DFT results

| formula | symmetry | functional | V/N [Å³/atom] | lab value |
|---|---|---|---|---|
| HfSiSe | P4/nmm | r²SCAN | 18.0 | volume = 18.27 Å³/atom (diffraction) |
| Ba₄HfO₆ | R-3c | GGA-PBEsol | 18.0 | - |
| InGaN2 | P-4m2 | GGA-PBEsol | 13.3 | - |
| ordered CdSe₀.₂Te₀.₈ | Cm | PBE+D4 | 33.7 | - |
| Ge₂N₂O | Cc | GGA-PBEsol | 13.3 | Ge2N2O (Cmc21): volume = 13.68 Å³/atom (diffraction) |
| Pd | Fm-3m | PET-OMAD-S (machine-learned potential) | 14.5 | volume = 14.75 Å³/atom (diffraction) |
| ordered Al₀.₅In₀.₅P₀.₂₅As₀.₇₅ | Pm | GGA-PBEsol | 24.6 | - |
| SnS₂ | Fdd2 | PET-MAD-S 1.6 (machine-learned potential) | 28.2 | - |
| Pb₃Si₅ | R3m | GGA-PBE | 28.0 | - |
| ordered Zn₀.₂₅Hg₀.₇₅S | P-43m | GGA-PBEsol | 23.8 | - |
| low quartz (SiO₂) | - | SevenNet-l3i5+D3(BJ) (machine-learned potential) | 12.6 | volume = 12.54 Å³/atom (diffraction) |
| ordered WGe₀.₅Si₁.₅ | Cmmm | GGA-PBEsol | 13.8 | - |